[GGA-PBE] Mn3CoB4 [Pm]: calculated energy band gap = 0.00 eV
[r²SCAN+rVV10] GdRh2Si2 [I4/mmm]: density ρ = 8.54 g/cm³, ΔE vs. competing phases = -102 meV per atom, cohesive energy (E_coh) = 6.29 eV per atom, total DOS at the Fermi energy = 0.24 per eV per atom
[r²SCAN+rVV10] KNb2Se4 [Pmm2, orthorhombic]: density ρ = 5.07 g/cm³, ΔE vs. competing phases = -37 meV per atom, cohesive energy (E_coh) = 4.82 eV per atom, total DOS at the Fermi energy = 0.37 per eV per atom
[r²SCAN+U] Fe8O16Si3 [P1, triclinic]: max. atomic moment = 3.93 Bohr magnetons, magnetisation μ0M = 1.09 T, magnetic energy difference ΔE = E_other − EFM (lowest-energy other order) = -87 meV per magnetic atom
[r²SCAN] LiNiO2 [P2/c, monoclinic]: density ρ = 4.87 g/cm³, ΔE vs. competing phases = 6 meV per atom, cohesive energy (E_coh) = 4.53 eV per atom [experiment: LiNiO2 (R-3m): density 4.8 g/cm³]
[r²SCAN] F3La [Pnma, orthorhombic]: formation energy per atom = -4.50 eV per atom [experiment: F3La (P-3c1): formation enthalpy -1763.9 kJ/mol, or -4.5704 eV/atom]
[HSE] LiTlF4 [Cmmm]: calculated energy band gap = 4.36 eV
[r²SCAN+rVV10] CdF2 [P-3m1]: bulk modulus K = 45 GPa [experiment: CdF2 (Fm-3m): bulk modulus 105.4 GPa (adiabatic)]
[r²SCAN] F6SnTh [P2, monoclinic]: mean atomic volume = 16.7 Å3/atom
[HSE] Br6GeTl2 [P-3m1, trigonal]: calculated energy band gap = 1.49 eV
[r²SCAN] MnBe5 [F-43m]: max. atomic moment = 3.05 Bohr magnetons, magnetisation μ0M = 0.68 T, spin polarization ratio at the Fermi energy (absolute value) = 22 %, magnetic energy difference ΔE = E_other − EFM (lowest-energy other order) = 59 meV per magnetic atom
[GGA-PBE] Mg3Zr2Sb3 [P63/mcm]: density ρ = 5.39 g/cm³, ΔE vs. competing phases = 133 meV per atom, cohesive energy (E_coh) = 3.47 eV per atom, total DOS at the Fermi energy = 0.58 per eV per atom
[r²SCAN+rVV10] ClI3Pt [Cc, monoclinic]: density ρ = 6.27 g/cm³, cohesive energy (E_coh) = 2.64 eV per atom
[r²SCAN] NbIrAl [P-62c]: formation energy per atom = -0.70 eV per atom
[r²SCAN+U+rVV10] Cl6NbRb2V [P-3m1, trigonal]: density ρ = 3.42 g/cm³, ΔE vs. competing phases = 74 meV per atom
[r²SCAN] Ge3VO8 [Cmmm]: ΔE vs. competing phases = 6 meV per atom
[GGA-PBE] LiPt3O4 [Pm-3n]: density ρ = 11.66 g/cm³, ΔE vs. competing phases = 0 meV per atom, cohesive energy (E_coh) = 4.59 eV per atom, total DOS at the Fermi energy = 0.18 per eV per atom
[GGA-PBE] Bi2BrHoO4 [P4/mmm, tetragonal]: G = 35 GPa, modulus of elasticity = 90 GPa
[r²SCAN] Al5C3N [P63/mmc, hexagonal]: mean atomic volume = 11.1 Å3/atom [experiment: Al5C3N (P63mc): volume 11.22 Å³/atom (diffraction)]
[r²SCAN+U] MnNaO4Rb2 [P21/m, monoclinic]: mean atomic volume = 17.3 Å3/atom [experiment: volume 17.55 Å³/atom (293 K, diffraction)]
[GGA-PBE] Al3Sc10Sn3 [P-62m, hexagonal]: density ρ = 4.03 g/cm³, cohesive energy (E_coh) = 4.31 eV per atom, total DOS at the Fermi energy = 0.82 per eV per atom
[HSE] C2Na2O4 [Immm, orthorhombic]: formation energy per atom = -1.57 eV per atom [experiment: C2Na2O4 (P21/c): formation enthalpy -1318 kJ/mol, or -1.7075 eV/atom (298 K)]
[r²SCAN] O4ReTl [I41/amd, tetragonal]: formation energy per atom = -1.63 eV per atom
[HSEsol] AgCsSe4W [I-4, tetragonal]: calculated direct gap Eg^dir = 2.33 eV, density ρ = 5.78 g/cm³, ΔE vs. competing phases = 56 meV per atom